{"compound": "Fe3Co3Si2", "space_group": "#224", "method": "r2SCAN", "largest site-resolved magnetic moment [μB]": 2.94, "magnetization [T]": 1.48, "Fermi-level spin polarization magnitude [%]": 97, "magnetic energy difference ΔE = E_other − EFM (lowest-energy other order) [meV per magnetic atom]": 148, "expt.": "Fe1.5Co1.5Si (alloy, Fm-3m): saturation moment per atom = 1.405 μB (1.8 K, SQUID magnetometry)"}
{"compound": "MgRu30Zn4Si", "space_group": "P-1", "method": "r2SCAN", "atomic volume [A^3/atom]": 14}
{"compound": "ScTi8O6", "space_group": "#13", "method": "r2SCAN", "G [GPa]": 115, "Young's modulus [GPa]": 284}
{"compound": "In9Sn7OTe15", "space_group": "#160", "system": "(02-21) surface plane", "method": "r²SCAN+rVV10", "surface energy γ [J m⁻²]": 0.3}
{"compound": "copper metavanadate", "space_group": "#2", "system": "(001) surface plane", "method": "r²SCAN+U", "ionization potential [eV]": 8.4}
{"compound": "fergusonite erbium tantalate", "space_group": "#15", "method": "r2SCAN", "remark": "4f moments left out", "net magnetic moment μ [μB per atom]": 0.0}
{"compound": "HfTa2Co2CuInSn2", "space_group": "Amm2", "method": "r2SCAN", "bulk modulus B [GPa]": 153}
{"compound": "Hf5TaC6", "space_group": "#12", "system": "(131) surface plane", "method": "r2SCAN", "workfunction [eV]": 3.7}
{"compound": "BeGa2O4", "space_group": "#62", "system": "neutral oxygen monovacancy, O-rich", "method": "HSE06", "ΔEf [eV]": 5.5}
{"compound": "magnesium bismuthate", "space_group": "#62", "method": "r2SCAN", "atomic volume [A^3/atom]": 14}
{"compound": "sodium trititanate", "space_group": "#11", "method": "HSE06", "calculated min. direct gap [eV]": 4.90, "density [g/cm3]": 3.46, "formation energy ΔEcp relative to the most competing phases [meV/atom]": -1, "expt.": "optical gap = 3.7 eV (pristine, undoped, UV-vis diffuse reflectance), density = 3.507 g/cm³"}
{"compound": "MgTiN2", "space_group": "#62", "method": "HSE06", "calculated min. direct gap [eV]": 1.65}